{"formula": "C54-TiSi2", "case": "Ta_{Ti}, 1-in-12 replacement", "xc": "DFT-PBE", "lattice constant a [Å]": 4.812, "lattice constant b [Å]": 8.271, "lattice constant c [Å]": 8.569, "mean distance from the doped site to its 10 nearest neighbours [Å]": 2.709, "change in volume per atom [%]": 0.282}
{"formula": "CsPbI3", "sg": "P4/mbm", "xc": "DFT-PBE", "lattice constant a [Å]": 8.835, "lattice constant c [Å]": 6.507, "density [g/cm³]": 4.713, "mean distance to the nearest neighbour [Å]": 3.386, "mean distance from Pb to its 6 nearest neighbours [Å]": 3.239, "experiment": "a = 8.827, c = 6.299 Å (β, tetragonal perovskite, high-temperature phase)"}
{"formula": "Ag", "xc": "DFT (LDA)", "lattice constant a [Å]": 4.004, "experiment": "a = 4.078 Å (fcc, 293 K)"}
{"formula": "HgZn4S3Te2", "sg": "R3m", "xc": "DFT-PBEsol", "remark": "doubtful: the k-mesh, or the interpolation on it, may be too coarse", "lattice constant a [Å]": 4.076, "lattice constant c [Å]": 49.89, "density [g/cm³]": 5.645, "mean distance to the nearest neighbour [Å]": 2.421, "mean distance from S to its 4 nearest neighbours [Å]": 2.402}
{"formula": "SnGeS3Se", "sg": "P1", "case": "Br substituting for S (site 1 of 3), 1 in 18", "xc": "DFT-r2SCAN", "lattice constant a [Å]": 5.980, "lattice constant b [Å]": 5.950, "lattice constant c [Å]": 6.295, "mean distance from the doped site to its 2 nearest neighbours [Å]": 2.732, "change in volume per atom [%]": 2.203}
{"formula": "SnSi3", "sg": "P3m1", "case": "Sb_{Sn}, 1-in-9 replacement", "xc": "DFT-PBE", "lattice constant a [Å]": 4.060, "lattice constant c [Å]": 6.707, "mean distance from the doped site to its 4 nearest neighbours [Å]": 2.602, "change in volume per atom [%]": -0.011}
{"formula": "Zr4Pd2O", "sg": "Fd-3m", "case": "F substituting for O, 1 in 4", "xc": "DFT-PBEsol", "lattice constant a [Å]": 12.42, "mean distance from the doped site to its 6 nearest neighbours [Å]": 2.408, "change in volume per atom [%]": 0.942}
{"formula": "CsCl-type LaHg", "xc": "DFT-PBE", "lattice constant a [Å]": 3.916, "density [g/cm³]": 9.385, "mean distance to the nearest neighbour [Å]": 3.392, "shortest distance between two atoms [Å]": 3.392, "experiment": "a = 3.845 Å (CsCl type, 298 K)"}
{"formula": "NbWSSe3", "sg": "P3m1", "xc": "PBE+D3(BJ)", "lattice constant a [Å]": 3.311, "lattice constant c [Å]": 12.52}
{"formula": "Cs2SnI6", "sg": "Fm-3m", "xc": "DFT-r2SCAN", "lattice constant a [Å]": 11.84, "density [g/cm³]": 4.590, "mean distance to the nearest neighbour [Å]": 3.174, "shortest distance between two atoms [Å]": 2.884, "experiment": "a = 11.67 Å"}
{"formula": "orthorhombic NiGe", "sg": "Pnma", "xc": "DFT-PBEsol", "lattice constant a [Å]": 5.321, "lattice constant b [Å]": 3.439, "lattice constant c [Å]": 5.736, "density [g/cm³]": 8.311, "mean distance to the nearest neighbour [Å]": 2.324, "shortest distance between two atoms [Å]": 2.324, "experiment": "a = 5.381, b = 3.428, c = 5.811 Å (diffraction, on the paper's own axes)"}
{"formula": "TaMoSSe3", "sg": "P3m1", "case": "Sb_{S}, 1-in-4 replacement", "xc": "PBE+D3(BJ)", "lattice constant a [Å]": 3.308, "lattice constant c [Å]": 12.80, "mean distance from the doped site to its 3 nearest neighbours [Å]": 2.855, "change in volume per atom [%]": 1.579}
{"formula": "TlAlPAs", "sg": "P3m1", "case": "Sn_{As} (next to 1 Al and 3 Tl), x_Sn = 12.5%", "xc": "DFT-PBE", "lattice constant a [Å]": 4.151, "lattice constant c [Å]": 13.97, "mean distance from the doped site to its 4 nearest neighbours [Å]": 2.741, "change in volume per atom [%]": 1.113}
{"formula": "Ta3AlC2 MAX phase", "xc": "DFT-PBEsol", "lattice constant a [Å]": 3.076, "lattice constant c [Å]": 19.14, "experiment": "a = 3.09, c = 19.15 Å (MAX phase)"}
{"formula": "MgCd2SeTe2", "sg": "P3m1", "case": "Bi_{Se}, 1-in-4 replacement", "xc": "DFT-r2SCAN", "lattice constant a [Å]": 4.582, "lattice constant c [Å]": 10.97, "mean distance from the doped site to its 4 nearest neighbours [Å]": 2.886, "change in volume per atom [%]": 2.607}
{"formula": "Sn2Si4C3Ge3", "sg": "P3m1", "case": "N_{C} (site 2 of 3), x_N = 11.1%", "xc": "DFT-r2SCAN", "lattice constant a [Å]": 3.671, "lattice constant c [Å]": 18.10, "mean distance from the doped site to its nearest neighbour [Å]": 1.838, "change in volume per atom [%]": 0.383}
{"formula": "Pb4S3Se", "sg": "R-3m", "xc": "DFT-PBEsol", "lattice constant a [Å]": 4.209, "lattice constant c [Å]": 41.23}
{"formula": "InAlP2", "sg": "P3m1", "case": "Ga substituting for Al, 1 in 9", "xc": "DFT-PBEsol", "lattice constant a [Å]": 4.000, "lattice constant c [Å]": 6.580, "mean distance from the doped site to its 4 nearest neighbours [Å]": 2.402, "change in volume per atom [%]": -0.045}
{"formula": "B27 TiSi", "xc": "DFT-PBE", "lattice constant a [Å]": 6.532, "lattice constant b [Å]": 3.647, "lattice constant c [Å]": 5.006, "density [g/cm³]": 4.230, "mean distance to the nearest neighbour [Å]": 2.487, "shortest distance between two atoms [Å]": 2.406, "experiment": "a = 6.55, b = 3.64, c = 4.99 Å (published cell of synthetic TiSi, on the paper's own axes), density 4.34 g/cm³ (orthorhombic, printed as specific gravity)"}
{"formula": "Si3Se2O4", "sg": "C2", "case": "Ge substituting for Si (4-fold site), 1 in 9", "xc": "DFT-PBE", "lattice constant a [Å]": 5.299, "lattice constant b [Å]": 10.50, "lattice constant c [Å]": 5.934, "mean distance from the doped site to its 2 nearest neighbours [Å]": 1.810, "change in volume per atom [%]": 0.922}
{"formula": "PtPd3Ge4", "sg": "Pm", "xc": "DFT-PBE", "lattice constant a [Å]": 5.812, "lattice constant b [Å]": 3.659, "lattice constant c [Å]": 6.272}
{"formula": "Cs4Au7Sn2", "sg": "R-3m", "case": "Ag_{Au} (6-fold site), 1-in-14 replacement", "xc": "DFT-PBEsol", "lattice constant a [Å]": 6.868, "lattice constant c [Å]": 29.28, "mean distance from the doped site to its 6 nearest neighbours [Å]": 2.772, "change in volume per atom [%]": 0.341}
{"formula": "Cd2Sb2Te5", "sg": "P-3m1", "xc": "PBE+D3(BJ)", "lattice constant a [Å]": 4.293, "lattice constant c [Å]": 16.68}
{"formula": "Al4AsP3", "sg": "P-43m", "xc": "DFT-PBEsol", "lattice constant a [Å]": 5.527}